Calculated properties

Formula & Symmetry & System & Method & Remark & Result & measured \\
\hline
Cu$_5$In$_4$Sn & Cm, monoclinic & - & r²SCAN & - & unit-cell parameter a 18.25 Å; unit-cell parameter b 3.072 Å; cell parameter along the c axis 6.420 Å; theoretical density 8.268 g/cc; average nearest-neighbor distance 2.623 Å; angle between the a and c axes of the conventional cell 91.20 deg & - \\
WVO$_4$ & Pmma, orthorhombic & uniaxially strained by -1% along [100] & GGA-PBE & - & longest W bond length in the first coordination shell 1.991 Å; ⟨ε$_⊥$⟩ 0.355 % & - \\
AlGaAs2 & P3m1 & - & GGA-PBE & - & volume 24 Å³/atom & - \\
β-GaS & P63/mmc & +3% biaxial strain in the (0001) plane & PBE+D3 & without LO-TO splitting & highest optical phonon frequency at Γ 344 cm⁻¹ & unstrained GaS (hexagonal layered, P63/mmc): highest zone-centre phonon = 360 cm⁻¹ (300 K, Raman spectroscopy) \\
Ba$_2$TiVO$_6$ & P4/mmm, tetragonal & uniaxially strained by +2% along [001] & GGA-PBEsol & - & volume 12 Å³/atom & - \\
GaAl & C2/m, monoclinic & (001) plane strained biaxially by +3% & r²SCAN & - & volume 17 Å³/atom & - \\
CaCu$_2$O$_2$ & I4$_1$/amd, tetragonal & at 15 gigapascals & GGA-PBE & - & volume 12 Å³/atom & - \\
BiVS$_4$ & P$\bar{6}$m2, hexagonal & - & GGA-PBE & - & electronic DOS in a window of about ±0.2 eV centered on the Fermi energy 0.686 states/eV per atom; spin polarization near the Fermi level -19.04 %; largest on-site spin moment 0.840 μB & - \\
WMo3Se8 & P-6m2 & +1.5% biaxial strain in the (0001) plane & WC & - & calculated lowest direct band-gap energy E$_{dir}$ 1.171 eV & - \\
NaLiClI & R3m, rhombohedral & at 2 gigapascals & GGA-PBE & - & unit-cell parameter a 4.047 Å; cell parameter along the c axis 19.89 Å; theoretical density 3.396 g/cc; average nearest-neighbor distance 2.774 Å & - \\
Sn$_2$Si$_4$C$_3$Ge$_3$ & Cm, monoclinic & (010) plane strained biaxially by +1.2% & r²SCAN & - & longest C bond length in the first coordination shell 2.321 Å; strain perpendicular to the (010) plane -0.718 % & - \\
Sr$_2$HfTiO$_6$ & P4/mmm, tetragonal & P4/mmm configuration, 33% heteroatomic pairs & GGA-PBEsol & doubtful: it includes the strain energy of another functional's geometry & E − E(Fm$\bar{3}$m ordering) 16.36 meV/atom & - \\
MgZnO$_2$ & P3m1, trigonal & (0001) plane strained biaxially by +3%, remaining dimensions unchanged & GGA-PBE & - & average nearest-neighbor distance 2.035 Å; shortest bond length from O to its first coordination sphere 2.033 Å; longest O bond length in the first coordination shell 2.052 Å & - \\
PdNi$_3$Si$_4$ & Pm, monoclinic & - & r²SCAN & - & electronic DOS in a window of about ±0.2 eV centered on the Fermi energy 0.243 states/eV per atom & - \\
Sr$_3$MgO$_4$ & P4/mmm, tetragonal & - & GGA-PBEsol & - & volume 15 Å³/atom & - \\
Sr$_2$TiMnO$_6$ & P4/mmm, tetragonal & at 8 gigapascals & HSE & not the ground state & magnetic moment 0.3 μ_B/atom & - \\